Crystal & Space group & Case & measured & Functional & V/N [A^3/atom] \\
\hline
cubic GaMo₄S₈ & - & - & volume 17.77 Å³/atom (diffraction) & DFT-PBEsol & 17.4 \\
S₃Y₂ & No. 62 & - & S3Y2 (P21/m): volume 23.57 Å³/atom (293 K, diffraction) & hybrid DFT (HSE06) & 21.4 \\
AsCa₃Cl₃ & No. 221 & - & - & r2SCAN+rVV10 & 26.7 \\
Lu2TaO4(AsO4) & I-4m2 & - & - & DFT (r2SCAN) & 13.4 \\
Br₄CdCs₂ & No. 11 & - & Br4CdCs2 (Pnma): volume 40.60 Å³/atom (diffraction) & r2SCAN+rVV10 & 39.0 \\
Cl₆VW & No. 10 & - & - & r2SCAN+U+rVV10 & 23.7 \\
CoSe & No. 194 & - & volume 15.12 Å³/atom (diffraction) & DFT-PBEsol & 13.9 \\
AlFe₂V & No. 139 & no spin & - & DFT (r2SCAN) & 11.3 \\